According to r²SCAN, SrY3GaS3 (space group Pm-3m) has a volume per atom of 23.8 A^3/atom.
At the r2SCAN+rVV10 level, orthorhombic Ba$_{2}$HfSe$_{4}$ (space group Cmce) shows a volume per atom of 30.8 A^3/atom.
According to r²SCAN, Zr8Nb8SnSb7 (space group P4mm) has a volume per atom of 21.2 A^3/atom.
At the r²SCAN level, cubic Cs$_{5}$K$_{24}$ (space group I$\bar{4}$3m) shows a volume per atom of 84.2 A^3/atom.
According to r²SCAN, PdSe (space group P42/mmc) has a volume per atom of 21.9 A^3/atom. In experiments on PdSe (P42/mbc), the volume is 19.50 Å³/atom (153 K, diffraction).
At the r²SCAN level, monoclinic Ge$_{3}$SiTi$_{2}$ (space group C2) shows a volume per atom of 15.4 A^3/atom.
At the r²SCAN level, ZnSb2O4 (space group P42/mbc) shows a volume per atom of 15.6 A^3/atom. Measurements on it find a volume of 15.28 Å³/atom (diffraction).
At the r²SCAN level, tetragonal GeHfPt$_{5}$ (space group P4/mmm) shows a volume per atom of 16.3 A^3/atom.
At the r2SCAN+rVV10 level, monoclinic Ge$_{7}$Ni$_{22}$S$_{4}$ (space group Cm) shows a volume per atom of 12.5 A^3/atom.
At the HSE level, tetragonal CuGaHg$_{2}$S$_{4}$ (space group I$\bar{4}$) shows a volume per atom of 22.1 A^3/atom.
According to r2SCAN+rVV10, hexagonal Be (space group P6$_{3}$/mmc) has a volume per atom of 7.9 A^3/atom.
At the r²SCAN level, hexagonal Mg$_{4}$S$_{5}$Zr (space group P6$_{3}$/mmc) shows a volume per atom of 17.6 A^3/atom.